{"formula": "rhombohedral AlGaIn2O6", "sg": "R3", "xc": "HSE06@PBE", "theoretical direct band gap [eV]": 3.554}
{"formula": "hexagonal MgTe", "sg": "P63/mmc", "xc": "PET-OMAD-S (machine-learned potential)", "mean atomic volume [Å³/atom]": 31.3, "lab value": "MgTe (P63mc): volume 33.00 Å³/atom (diffraction)"}
{"formula": "orthorhombic NbSiCSn", "sg": "Pmm2", "xc": "PBEsol", "theoretical band gap [eV]": 0.00}
{"formula": "monoclinic Sn2Ge3SSe4", "sg": "Cm", "xc": "PBEsol", "formation enthalpy [eV atom⁻¹]": -0.30}
{"formula": "NiAs", "sg": "Fm-3m", "xc": "PBE", "mean atomic volume [Å³/atom]": 14.9, "lab value": "NiAs (P63/mmc): volume 14.07 Å³/atom (diffraction)"}
{"formula": "orthorhombic Sn2Cu3Ni3", "sg": "Amm2", "xc": "MACE-MPA-0 (machine-learned potential)", "bulk modulus B_0 [GPa]": 131}
{"formula": "monoclinic Cr3Ti3S", "sg": "Cm", "case": "+1.6% biaxial strain in the (010) plane", "xc": "PET-MAD-S 1.6 (machine-learned potential)", "mean atomic volume [Å³/atom]": 14.2}
{"formula": "WMoO5", "sg": "I4mm", "xc": "optB88-vdW", "formation enthalpy [eV atom⁻¹]": -2.07}
{"formula": "Zr10AlPb6Sn", "sg": "P-31m", "xc": "vdW-DF-cx", "mean atomic volume [Å³/atom]": 22.4}
{"formula": "tetragonal ZrHfO4", "sg": "P-4m2", "case": "+0.8% uniaxial strain along [001]", "xc": "GW (G0W0@LDA)", "theoretical band gap [eV]": 6.14}
{"formula": "CaHg2As2", "sg": "I4/mmm", "xc": "PBEsol", "density [g/cm³]": 7.917, "average distance from each atom to its closest neighbor [angstrom]": 2.713, "a-axis lattice constant [angstrom]": 4.020, "c-axis lattice parameter [angstrom]": 15.34, "average distance from the Ca site to its 16 nearest neighbors [angstrom]": 3.630}
{"formula": "hexagonal NbInC2", "sg": "P63mc", "case": "-1.5% biaxial strain in the (0001) plane", "xc": "PET-MAD-S 1.6+D3(BJ) (machine-learned potential)", "E(ε) − E(0) [meV atom⁻¹]": 3.747, "mean biaxial stress (tension positive) [GPa]": -2.679}
{"formula": "orthorhombic InSc3N4", "sg": "Cmmm", "xc": "r2SCAN", "mean atomic volume [Å³/atom]": 11.8}
{"formula": "orthorhombic WHfO4", "sg": "Cmmm", "case": "-1% biaxial strain in the (001) plane", "xc": "PBE", "mean atomic volume [Å³/atom]": 12.1}
{"formula": "MgLu2O4", "sg": "I4/mmm", "xc": "PBE", "remark": "doubtful", "average distance from each atom to its closest neighbor [angstrom]": 1.995}
{"formula": "rhombohedral SnCd2GeO6", "sg": "R3", "case": "at 12 GPa", "xc": "BLYP", "theoretical band gap [eV]": 1.28}
{"formula": "cubic AlSc3Si", "sg": "Pm-3m", "xc": "r2SCAN", "Hill-averaged shear modulus G_H [GPa]": 44.79, "E_VRH [GPa]": 109.0, "C11 [GPa]": 178.0, "C12 [GPa]": 7.37, "C44 [GPa]": 28.20, "Voigt-Reuss-Hill Poisson ratio ν_VRH": 0.217}
{"formula": "K4ZnP2", "sg": "R-3m", "case": "+3% biaxial strain in the (0001) plane", "xc": "B3LYP", "theoretical direct band gap [eV]": 2.078}
{"formula": "monoclinic GaAl2InPAs3", "sg": "Pm", "xc": "PBE", "mean atomic volume [Å³/atom]": 24.3}
{"formula": "cubic CdNa6Br8", "sg": "Fm-3m", "case": "on the lattice of Na6CdCl8", "xc": "PBEsol", "lowest zone-center optical phonon frequency (negative if imaginary) [cm-1]": 47.90, "ε_∞ (isotropic average)": 3.359, "polarization-averaged long-wavelength refractive index": 1.833, "linear birefringence (e-ray index minus o-ray index)": 0.000}
{"formula": "Lu2AgTl", "sg": "Fm-3m", "case": "at 6 GPa", "xc": "rev-vdW-DF2", "mean atomic volume [Å³/atom]": 22.1}
{"formula": "orthorhombic Co2Sr2Ge", "sg": "Fdd2", "xc": "PBE", "a-axis lattice constant [angstrom]": 9.678, "unit-cell parameter b [angstrom]": 15.29, "c-axis lattice parameter [angstrom]": 5.953}
{"formula": "MgZnO2", "sg": "P3m1", "case": "+3.6% uniaxial strain along [0001], other dimensions held", "xc": "PBE", "E(ε) − E(0) [meV atom⁻¹]": 8.171, "uniaxial stress (tension positive) [GPa]": 6.267}
{"formula": "AuBiF4", "sg": "Cmmm", "xc": "SevenNet-l3i5 (machine-learned potential)", "remark": "doubtful: it relaxed to a cell whose proportions differ from the given one's by over 8%", "lowest zone-center optical phonon frequency (negative if imaginary) [cm-1]": -119.5}
{"formula": "tetragonal In4La3Cl", "sg": "I4/mcm", "xc": "PET-OMat-S (machine-learned potential)", "bulk modulus B_0 [GPa]": 50}
{"formula": "tetragonal NiPt2Fe", "sg": "P4/mmm", "case": "+2% uniaxial strain along [001]", "xc": "PBEsol", "remark": "doubtful", "mean density of states in a window of roughly ±0.2 eV centred on E_F [states/eV per atom]": 0.877}
{"formula": "trigonal SiGe", "sg": "P-3m1", "case": "+2.4% biaxial strain in the (0001) plane, other dimensions held", "xc": "PET-OMat-S (machine-learned potential)", "remark": "without LO-TO splitting", "ω_max(Γ) [cm-1]": 454, "lab value": "Si0.5Ge0.5 (diamond-type random alloy, Fd-3m): highest zone-centre phonon 490 cm⁻¹ (film, 300 K, Raman scattering)"}
{"formula": "rhombohedral Ge9Si", "sg": "R3m", "case": "+2.4% biaxial strain in the (0001) plane", "xc": "PET-OMAD-S (machine-learned potential)", "E(ε) − E(0) [meV atom⁻¹]": 11.76, "mean biaxial stress (tension positive) [GPa]": 3.296}
{"formula": "NaCuSe", "sg": "P4/nmm", "case": "+1.2% uniaxial strain along [110]", "xc": "HSE06", "theoretical direct band gap [eV]": 1.267}
{"formula": "trigonal NbTaS4", "sg": "P-3m1", "xc": "PBE+D3(BJ)", "formation enthalpy [eV atom⁻¹]": -1.15}
{"formula": "orthorhombic In3B5N8", "sg": "Imm2", "xc": "r2SCAN+D3(BJ)", "mean density of states in a window of roughly ±0.4 eV centred on E_F [states/eV per atom]": 0.139}
{"formula": "LiPd", "sg": "R-3m", "xc": "WC", "polycrystalline longitudinal sound velocity [km s⁻¹]": 4.443, "S-wave velocity of the polycrystalline material [km s⁻¹]": 2.231, "Debye temperature derived from elastic moduli [K]": 312.5}